We ran DD-RSH-CAM on yttrium scandium nitride (Y2ScN3) [Cmc21, orthorhombic] and found that its computed widest gap in the density of states around E_F is 2.304 eV and its computed E_gap (HOMO-LUMO) is 2.304 eV.
We ran DFT (r2SCAN) on the (11-20) face of CoNiCu2 intermetallic [P3m1, trigonal] (7.4 Å film) and found that its net magnetization is 0.66 μ_B/atom.
We ran rVV10 on palladium nickel selenide (Pd3NiSe8) [C2/m, monoclinic] and found that its bulk modulus is 62 GPa.
When a neutral fluorine monovacancy (V_F) in TaO2F [Imma, orthorhombic] (32-atom cell) is calculated with DFT (r2SCAN) (remark: doubtful), the net spin magnetic moment per cell is 0.329 μB and the largest single-site spin moment (m_max) is 0.045 μB.
We ran DFT (LDA) on the (100) face of BaIrPtGa2 intermetallic [P4/nmm, tetragonal] (10.9 Å film) and found that its work function φ is 3.72 eV.
When substitutional silver on the copper site (Ag_Cu) in CuSiO3 [Pmma, orthorhombic] (1 in 8) is calculated with r²SCAN+rVV10 (remark: not the ground state), the net spin magnetic moment per cell is 6 μB and the largest single-site spin moment (m_max) is 0.724 μB.
When substitutional silicon on the aluminum site (Si_Al) (site 1 of 2) in YNi2Al3 intermetallic [P6/mmm, hexagonal] (1 in 18) is calculated with DFT (PBEsol), the substitution energy E_sub is -0.20 eV.
When substitutional tin on the bismuth site (Sn_Bi) in BiSrNO5 [P1, triclinic] (1 in 4) is calculated with r²SCAN+D3(BJ)-ATM, the substitution energy E_sub is 0.26 eV.
We ran r²SCAN+rVV10 on Au2In3Sn [P-4m2] and found that its mean density of states in a window of roughly ±0.4 eV centred on E_F is 0.329 states/eV per atom.
We ran DFT (r2SCAN) on a (100)-oriented film of tungsten molybdenum carbide (W3MoC4) (about 7 Å thick ({11-20} on the underlying hexagonal axes), with Nb for the outermost Mo) and found that its work function φ is 4.41 eV.
We ran hybrid DFT (HSE06) on the (10-10) face of Au2Zn3 intermetallic [P-3m1, trigonal] (11.1 Å film) and found that its mean density of states in a window of roughly ±0.2 eV centred on E_F is 0.253 states/eV per atom.
When substitutional lead on the tin site (Pb_Sn) in Sr3Ru4Sn4 intermetallic [I-43m, cubic] (25% Pb) is calculated with DFT (LDA), the mean density of states in a window of roughly ±0.4 eV centred on E_F is 0.691 states/eV per atom.
We ran r²SCAN+rVV10 on a neutral O vacancy (6-fold site) in Sr2CrTaO6 [I4/m] (30-atom cell, from the pure elements) (remark: not the ground state; doubtful: it includes the strain energy of another functional's geometry) and found that its defect formation energy is 6.37 eV.
When Y2ScGa9 intermetallic [P4/mmm, tetragonal] is calculated with HSEsol, the mean density of states in a window of roughly ±0.4 eV centred on E_F is 0.317 states/eV per atom.
In experiments on AgCNS (C2/c), the band gap is 3.4 eV (powder, nanostructure, diffuse reflectance). When orthorhombic AgCNS [Pnnm, orthorhombic] is calculated with DFT (r2SCAN), the computed widest gap in the density of states around E_F is 2.740 eV and the computed E_gap (HOMO-LUMO) is 2.740 eV.
When a neutral W vacancy in Co2WSi3 [P-4m2] (24-atom cell) is calculated with WC, the computed E_gap (HOMO-LUMO) is 0.000 eV.